Mo6PtAl (Pm-3, cubic), V_Pt^0, 32-atom supercell | DFT (PBEsol) | average outward movement of the atoms coordinating the defect site -0.054 Å | largest host-atom relaxation distance 0.055 Å
gallium(III) antimonide, slab model of the (110) surface, thickness of about 9 Å, with substitution of the outermost Sb by N | DFT (PBE) | workfunction 4.6 eV
Li3Al2GaO6 (C2/m, monoclinic) | LDA (VWN) | hole eff. mass (directional harmonic avg.) 1.357 m_0
V2TaNbO8 (Pm) | DFT-LDA | density of states N(E) averaged over approximately EF ± 0.4 eV 0.440 states/eV per atom | spin polarization near the Fermi level 58.79 % | largest single-site spin moment (m_max) 1.182 μB | mixing enthalpy with respect to Pmn21 VNbO4 and Pmn21 VTaO4 -4.914 meV per atom
ordered InP0.6As0.4 (I-4m2, tetragonal), Si_In (site 2 of 3), 20% Si doping | DFT (PBEsol) (remark: doubtful) | M_tot per cell 0.335 μB | largest single-site spin moment (m_max) 0.089 μB
Ta3VO8 (Cmmm, orthorhombic), Vac_O^0 (site 1 of 3), 24-atom supercell | WC | density of states N(E) averaged over approximately EF ± 0.4 eV 0.349 states/eV per atom | spin polarization near the Fermi level 35.81 % | M_tot per cell 5.704 μB | largest single-site spin moment (m_max) 2.215 μB
rock-salt silver monochloride (Fm-3m, cubic) | PW91 | V/N 22 Å³ per atom [observed: volume 21.33 Å³/atom (diffraction)]
chalcopyrite silver gallium disulfide (I-42d, tetragonal), Zn_Ga, 1/8 substitution | PET-OMat-S (machine-learned potential) | substitution energy E_sub 0.4 eV
ordered Hf0.5Zr0.5Si (Pmc21, orthorhombic), (010) facet, t_film = 15.9 Å | BLYP | workfunction 3.2 eV
ScAlP2 (P3m1) | PET-OMat-S+D3(BJ) (machine-learned potential) | E_form -0.7 eV atom⁻¹
ThPt2Si2 (P4/nmm, tetragonal), (100) facet, t_film = 4.3 Å | DFT (PBEsol) | workfunction 4.4 eV
ordered Sn0.5Ge0.5O2 (P-421m, tetragonal), (100) facet, t_film = 9.3 Å | DFT-LDA (remark: doubtful: it includes the strain energy of another functional's geometry) | surface energy per unit area 1.4 J/m2